Q: What does hybrid DFT (HSE06) give for TaNb3O6 (space group R-3)?
A: The calculated band-gap energy is 1.02 eV.

When GaS (3-layer polytype, R-3m) is measured, the band gap is 2.55 eV (film, room-temperature photoluminescence).
Q: What does HSE06+D3 give for GaS (space group R-3m, no. 166)?
A: The calculated band-gap energy is 2.24 eV.

Q: What does G0W0 with spin-orbit coupling give for Ga2SnTe (space group I-42d, no. 122)?
A: The calculated band-gap energy is 0.48 eV.

Q: What does r2SCAN+rVV10 give for NaNbS2 (space group P63/mmc)?
A: The calculated band-gap energy is 0.80 eV.

Q: What does r2SCAN+rVV10 give for Zn(NO3)2 (space group R-3, no. 148)?
A: The calculated band-gap energy is 2.87 eV.

Task: estimate the hybrid DFT (HSE06) result for ZnBe2S3 (space group I-4m2, no. 119).
Answer: calculated band-gap energy 4.03 eV

Q: What does hybrid DFT (HSE06) give for BaAl4SnTe8 (space group C2, no. 5)?
A: The calculated band-gap energy is 2.26 eV.

Task: estimate the r2SCANh result for Zn3Si2As6H4 (space group I-42d, no. 122).
Answer: calculated band-gap energy 2.36 eV

Q: What does DFT (r2SCAN) give for W11ReAlSi23Bi4 (space group I4/mmm, no. 139)?
A: The calculated band-gap energy is 0.00 eV.

Task: estimate the G0W0 with spin-orbit coupling result for ordered CaSn0.5Ge0.5Te2 (space group Cm, no. 8).
Answer: calculated band-gap energy 0.70 eV

Measurements on Ga2Se3 (phase not stated) find a band gap of 1.9 eV.
Q: What does hybrid DFT (HSE06) give for Ga2Se3 (space group C2/m, no. 12)?
A: The calculated band-gap energy is 2.74 eV.

Q: What does B3LYP give for NaAl(CN2)2 (space group Pnnm)?
A: The calculated band-gap energy is 5.03 eV.

Task: estimate the DFT (r2SCAN) result for Li2Pt3 (space group P63/mmc, no. 194).
Answer: calculated band-gap energy 0.00 eV

Task: estimate the hybrid DFT (HSE06) result for NaTl2AgMo9Se11 (space group Cc, no. 9).
Answer: calculated band-gap energy 1.53 eV

Task: estimate the HSE06+D3 result for KLiTe (space group P63/mmc, no. 194).
Answer: calculated band-gap energy 3.55 eV

When TlScS2 (P63/mmc) is measured, the band gap is 1.51 eV (optical).
Q: What does r2SCAN+rVV10 give for TlScS2 (space group P63/mmc, no. 194)?
A: The calculated band-gap energy is 1.15 eV.

Q: What does hybrid DFT (HSE06) give for ZrCoSb (space group P-62m, no. 189)?
A: The calculated band-gap energy is 0.00 eV.

Task: estimate the DFT (r2SCAN) result for MgCd2ZnAs4 (space group P21).
Answer: calculated band-gap energy 0.61 eV

Q: What does hybrid DFT (HSE06) give for CaTi2O2N2 (space group R-3m, no. 166)?
A: The calculated band-gap energy is 1.83 eV.

Q: What does DFT (r2SCAN) give for Fe2CoNi (space group Fm-3m, no. 225)?
A: The calculated band-gap energy is 0.00 eV.

Task: estimate the hybrid DFT (HSE06) result for Ti3Po2O10 (space group Pbcn, no. 60).
Answer: calculated band-gap energy 3.62 eV

Task: estimate the hybrid DFT (HSE06) result for Sr2MgH4F2 (space group I4/mmm, no. 139).
Answer: calculated band-gap energy 1.04 eV

Task: estimate the r2SCAN+rVV10 result for TlAgI2 (space group I4/mcm, no. 140).
Answer: calculated band-gap energy 1.76 eV

Q: What does DFT (r2SCAN) give for Na3AlF6 (space group R3, no. 146)?
A: The calculated band-gap energy is 7.81 eV.